DFT results

In2PAs (P-4m2), +0.75% biaxial strain in the (001) plane; PET-OMat-S (machine-learned potential); volume per atom 28.2 Å³/atom
CdZnSSe (P3m1), +1% equibiaxial strain in (0001); PBE; wavenumber of the lowest-lying optical phonon at the Brillouin zone centre (negative if imaginary) 47.44 cm-1
Zn2AsBr (R-3m); MACE-MPA-0 (machine-learned potential) (remark: without LO-TO splitting); top zone-centre optical mode 152 cm-1
Ti4Si3Ge (P2/m); PBE; minimum distance from Ge to its nearest neighbors 2.673 angstrom; longest Ge bond length in the first coordination shell 3.033 angstrom
RbKCa2F6 (Fm-3m); PBEsol; ΔHf -3.43 eV/atom
1T-SnSe2 (P-3m1), at 4 GPa; LDA; wavenumber of the lowest-lying optical phonon at the Brillouin zone centre (negative if imaginary) 149.7 cm-1
Tl2LiInCl6 (P4/mmm); PBEsol; CBM effective mass 0.59 m₀
K3InF6 (Fm-3m); r²SCAN; volume per atom 18.6 Å³/atom; vs experiment: K3InF6 (Fd-3): volume = 17.36 Å³/atom (diffraction)